Formula	Space group	System	measured	Functional	Remark	Result
Al4SbAs3	Pm-3m, #221	-	-	DFT-LDA	-	average volume per atom 19.0 Å^3/atom
TaWMo3	I4mm, #107	-	-	AM05	-	density of states N(E) averaged over approximately EF ± 0.2 eV 0.380 states/eV per atom
GaAlSb2	R3m, #160	-	-	HSE06 hybrid DFT	-	calculated minimum vertical band gap 1.177 eV
Nb2GaAl3	R-3m	-	-	r2SCAN meta-GGA	-	lowest zone-center optical phonon frequency (negative if imaginary) 101.6 1/cm
Ca4Au4AsP3	Imm2	-	-	optB88-vdW	-	formation enthalpy -0.94 eV/atom
LaAu2ZnAl2	P-3m1, #164	-	-	DFT (PBEsol)	-	basal-plane ρλ 10.77 10⁻¹⁶ Ω m²; ρ × λ parallel to the c axis 18.52 10⁻¹⁶ Ω m²; νH 0.355; vL (polycrystal) 3.885 km s⁻¹; vt (polycrystal) 1.843 km s⁻¹; Debye temperature derived from elastic moduli 228.6 K
Ta4VC2N3	P3m1, #156	-	-	DFT (PBEsol)	-	average volume per atom 10.5 Å^3/atom
AgInSnSe4	I-4, #82	-	-	MACE-MPA-0+D3(BJ) (machine-learned potential)	-	formation enthalpy -0.39 eV/atom
Ag3PO4	P-3m1, #164	-0.5% strain applied along the [11-20] axis	-	DFT (PBEsol)	-	lowest zone-center optical phonon frequency (negative if imaginary) 34.86 1/cm
In2GaAlP4	P3m1, #156	-	-	PET-MAD-S 1.6 (machine-learned potential)	-	average volume per atom 23.0 Å^3/atom
Li5CuO4	C2/m	-	-	DFT (PBEsol)	without LO-TO splitting	highest-frequency Γ mode without LO–TO splitting 636 1/cm
TiNbWAl	P4mm, #99	pressure: 5 GPa	-	r2SCAN meta-GGA	without LO-TO splitting	highest-frequency Γ mode without LO–TO splitting 327 1/cm
GaAlNP	R3m, #160	+1% isotropic strain within the (0001) plane	-	TM	-	average volume per atom 15.6 Å^3/atom
Hf2Cl4I3Br	P1, #1	-	-	DFT-LDA	doubtful: it includes the strain energy of another functional's geometry	mixing energy relative to HfCl2Br2 and HfCl2I2 in the P2/c structure 1.330 meV atom⁻¹
Sr2NbO4	I4/mmm, #139	lattice parameters set to Ba2NbO4 values	-	DFT (PBEsol)	-	density of states N(E) averaged over approximately EF ± 0.2 eV 0.462 states/eV per atom
W4Rh	I4/mmm	-	-	MACE-MPA-0 (machine-learned potential)	without LO-TO splitting	highest-frequency Γ mode without LO–TO splitting 146 1/cm
W	Pm-3n	+0.5% uniaxial strain along [110]	-	DFT (PBEsol)	-	lowest zone-center optical phonon frequency (negative if imaginary) 99.16 1/cm
Ti4Ir	I4/m, #87	-	-	vdW-DF-cx	-	density of states N(E) averaged over approximately EF ± 0.2 eV 1.306 states/eV per atom
SnBi4S7	P-3m1	-2.4% uniaxial strain along [11-20]	-	r2SCAN+rVV10	-	lowest zone-center optical phonon frequency (negative if imaginary) 15.81 1/cm
rutile-type ZrO2	P4_2/mnm, #136	pressure: 4 GPa	ZrO2 (P21/c) at ambient pressure: volume = 11.73 Å³/atom (298 K, diffraction)	rigid-ion Morse (force field)	-	average volume per atom 12.6 Å^3/atom
Be2SeTe	I-42d, #122	+2.25% (100) biaxial strain, out-of-plane dimension fixed	-	DFT (PBEsol)	without LO-TO splitting	highest-frequency Γ mode without LO–TO splitting 546 1/cm
BaSrSi4	Immm, #71	-	-	r2SCAN meta-GGA	-	density ρ 3.838 g cm⁻³; mean distance to the closest neighbouring atom 2.716 Å; unit cell dimension a 3.989 Å; length of lattice vector b 7.446 Å; unit cell dimension c 9.824 Å; average nearest-neighbor distance at the 4-coordinate Si site 2.629 Å
LaAu4Zn	F-43m, #216	-	-	r2SCAN meta-GGA	-	calculated band gap 0.00 eV
HfNbCSn	P-6m2, #187	-	-	DFT (PBEsol)	-	ρ(300 K) 33.1 μΩ cm